Simulation summary

C₇H₇N₃O₂S (P1̄)
functional: r²SCAN+rVV10
volume: 10.2 Å^3/atom
measured: volume 11.12 Å³/atom (294 K, diffraction)

Sr2NiIr3Sb4 (P-4m2)
functional: r2SCAN
volume: 22.0 Å^3/atom

NbTiLaGe₂ (I4̄m2)
functional: r2SCAN
volume: 20.8 Å^3/atom

Zn₆Cu₅Rh (Cmmm)
functional: r2SCAN
volume: 12.7 Å^3/atom

SrAuF4 (I4/mcm)
functional: r2SCAN
volume: 15.8 Å^3/atom

Ag₂Pd₃Sr₈ (Cmmm)
functional: r2SCAN
volume: 34.0 Å^3/atom

Y2CoO5 (Pnma)
functional: r²SCAN+U
volume: 13.1 Å^3/atom

URbI₄ (C2/m)
functional: r²SCAN+rVV10
volume: 47.5 Å^3/atom

Sn₂GaY (P4/mmm)
functional: r2SCAN
volume: 23.7 Å^3/atom

Co₃Zr₂Ge (P6₃/mmc)
functional: r2SCAN
volume: 14.1 Å^3/atom

OsCoBaO₆ (P312)
functional: r²SCAN+U
volume: 14.1 Å^3/atom

Pd7Al2Sn (I4/mmm)
functional: r2SCAN
volume: 16.0 Å^3/atom

Ru₂CaSi₂ (I4/mmm)
functional: r2SCAN
volume: 16.9 Å^3/atom

CaPd3Au (Imma)
functional: r2SCAN
volume: 18.7 Å^3/atom

Mg14MnTiO16 (Pmmm)
functional: r²SCAN+U
volume: 9.6 Å^3/atom

CaMg2Ga4 (C2/c)
functional: r2SCAN
volume: 20.8 Å^3/atom

LaCu2AlGe (P4/nmm)
functional: r2SCAN
volume: 18.3 Å^3/atom

Sn₂AuNi₂Sb₂ (R3̄m)
functional: r2SCAN
volume: 20.2 Å^3/atom

In₂Au₃Ge (Cmc2₁)
functional: r2SCAN
volume: 21.0 Å^3/atom

Mn₃CrHf₂ (R3̄m)
functional: r2SCAN
volume: 15.5 Å^3/atom

BiAg₅S₄ (Pmmn)
functional: r2SCAN
volume: 21.7 Å^3/atom

C₁₀H₈CaO₁₁Zn (P2/c)
functional: r²SCAN+rVV10
volume: 9.6 Å^3/atom

ZnCoFe₂ (P4/mmm)
functional: r2SCAN
volume: 11.8 Å^3/atom

MnFeO4 (P2/c)
functional: r²SCAN+U
volume: 9.5 Å^3/atom

NiZr₃Ge₃ (C2/m)
functional: r2SCAN
volume: 17.4 Å^3/atom

Pu₂UK₂Se₆ (C2/m)
functional: r²SCAN+rVV10
volume: 32.2 Å^3/atom

Ni₃Sc₂Si₅ (Cmc2₁)
functional: r2SCAN
volume: 13.7 Å^3/atom

In₄YBa₃ (P4/mmm)
functional: r2SCAN
volume: 35.2 Å^3/atom

La6IrZn5 (Cmmm)
functional: r2SCAN
volume: 25.8 Å^3/atom

Al₃Zn₃Ti₂ (Pmmm)
functional: r2SCAN
volume: 14.9 Å^3/atom

AlZnON (Pca2₁)
functional: r2SCAN
volume: 12.0 Å^3/atom

RhY₂Si₂ (C2/m)
functional: r2SCAN
volume: 19.6 Å^3/atom